Compound	Symmetry	System	Theory	Remark	Result	experiment
HfNiBi	F-43m	no spin	r2SCAN meta-GGA	-	formation energy -0.2 eV per atom	-
tetratin triphosphide	#166	-	DFT (PBEsol)	-	volume 23 Å³ per atom	-
Y2O2(O2)	C2/m	neutral O vacancy	r2SCAN meta-GGA	-	change of the net moment by a vacancy 0.00 μB	-
Rb₂CaF₄	#139	-	r2SCAN meta-GGA	-	shear modulus 19 GPa; Young's modulus 50 GPa	-
La2InSb	Cmcm	(010) surface	r2SCAN meta-GGA	-	work function 3.6 eV	-
Eu₂In₃Al	#156	-	r2SCAN meta-GGA	-	shear modulus 38 GPa; Young's modulus 89 GPa	-
SrCu2GeS4	P3221	(01-12) surface	r2SCAN meta-GGA	on (01−12), next to Cu and S	barrier to splitting gaseous H2 in r2SCAN 0.569 eV; barrier to splitting adsorbed H2 in r2SCAN 0.68 eV; transition-state energy for splitting H2 in r2SCAN 0.57 eV	-
LaPt₂B	#180	-	r2SCAN meta-GGA	-	formation energy -1.0 eV per atom	-
Co₂AlGe₂	#164	-	r2SCAN meta-GGA	-	mean energy of a set of vacancies 0.85 eV	-
LiYOSe	#129	-	HSE06 hybrid DFT	-	formation energy -2.6 eV per atom	-
Zr₄BN₂	#63	(130) slab	r2SCAN meta-GGA	on (130), with the saddle 0.77 eV below the gas	barrier to splitting gaseous H2O in r2SCAN 0.00 eV	-
Ag8Bi7MoF32	C2/m	-	r2SCAN meta-GGA	-	Debye mean of the sound speeds 2.07 km/s; highest sound speed in any direction 4.25 km/s; lowest sound speed in any direction 1.53 km/s; acoustic impedance of a polycrystal 26.7 MRayl; least lattice thermal conductivity at 300 K by Cahill's model 0.65 W/(m K)	-
K2NiF4-type calcium orthosilicate	-	-	r2SCAN meta-GGA	-	bulk modulus 172 GPa	Ca2SiO4 (P21/c): bulk modulus = 103 GPa (powder)
Mg2ZnO3	Immm	-	r2SCAN meta-GGA	-	magnetic moment 0.0 μB per atom	-
TlAc₃O₆	#36	neutral point defect V_O, O-rich	r2SCAN meta-GGA	-	formation energy 2.1 eV	-
ScGeSe₃	#36	-	r2SCAN+D4	-	density 4.88 g/cm³; energy above competing phases 102 meV/atom; states at Fermi level 0.22 per eV per atom	-